We ran r2SCAN+D3(BJ) on 4H(a)-tantalum diselenide ((0001)-plane biaxial strain: +4.5%) and found that its volume is 23.6 Å³/atom. Experimentally, unstrained TaSe2 (P63/mmc) has a volume of 21.67 Å³/atom (diffraction).
We ran r2SCAN on SrAgSb (P-6m2) and found that its volume is 28.8 Å³/atom. Experiment gives SrAgSb (P63/mmc) a volume of 27.93 Å³/atom (diffraction).
When CCoFe2Y (#123) is calculated with PBEsol, the volume is 11.6 Å³/atom.
We ran HSE06 on AuSi4Sb2 (C2/m) (+2% biaxial strain in the (001) plane) and found that its volume is 22.1 Å³/atom.
We ran PET-OMAD-S (machine-learned potential) on CuGePS (#160) and found that its volume is 18.4 Å³/atom.
When Ta3Cu5 (P4/mmm) is calculated with PBEsol, the volume is 13.8 Å³/atom.
When BFe6Ge2 (#189) is calculated with HSE06 (remark: doubtful), the volume is 12.0 Å³/atom.
We ran r2SCAN on ordered Ba2CaSn0.5Ge0.5Te4 (#12) and found that its volume is 37.4 Å³/atom.
We ran SevenNet-0 (machine-learned potential) on CuAl6 (I4/mmm) (-0.75% biaxial strain in the (001) plane) and found that its volume is 15.6 Å³/atom.
We ran HSE06 on ordered ZnPbS0.5SeTe0.5 (#38) and found that its volume is 30.5 Å³/atom.
When SnS2 (tin disulfide) (#14) is calculated with rVV10, the volume is 29.7 Å³/atom.
When Ag7Zn3 (C2/m) is calculated with r2SCAN+D4, the volume is 16.1 Å³/atom.
We ran SevenNet-l3i5 (machine-learned potential) on Ge2Sb2Se5 (#8) (+1% uniaxial deformation along [100]) and found that its volume is 27.4 Å³/atom.
We ran PBEsol on CdHg3S7Zn3 (#160) and found that its volume is 22.6 Å³/atom.
We ran r2SCAN on ordered Ag2GeS2Te0.5Se0.5 (#8) ((001)-plane biaxial strain: -2%) and found that its volume is 23.8 Å³/atom.
We ran r2SCAN+D3(BJ) on C3H9ClSi (#11) and found that its volume is 10.8 Å³/atom. When C3H9ClSi (P21/m) is measured, the volume is 11.72 Å³/atom (157 K, diffraction).
We ran r2SCAN on BBaF5 (#31) ((001)-plane biaxial strain: +0.5%) and found that its volume is 13.6 Å³/atom.
When hexagonal gadolinium oxide (#164) ((10-10)-plane biaxial strain: +1.5%) is calculated with rigid-ion Morse (force field), the volume is 14.9 Å³/atom. Experimentally, unstrained Gd2O3 (Ia-3) has a volume of 15.70 Å³/atom (diffraction).
When BaCaMn4Bi4 (Pm) is calculated with PET-OMat-S (machine-learned potential) (remark: not the ground state), the volume is 26.9 Å³/atom.
We ran PBEsol on Ni3W (#194) ((11-20)-plane biaxial strain: +3.6%) and found that its volume is 12.1 Å³/atom.
We ran PET-OMat-S (machine-learned potential) on CoSc3Zn2 (#123) and found that its volume is 17.6 Å³/atom.
When Al2Cu3Zn (#74) ((001)-plane biaxial strain: -1.2%) is calculated with MACE-MPA-0 (machine-learned potential), the volume is 12.9 Å³/atom.
We ran rev-vdW-DF2 on Ga2InSe4 (#6) and found that its volume is 23.7 Å³/atom.
We ran BEEF-vdW on AgIn3NiRh (#38) and found that its volume is 18.1 Å³/atom.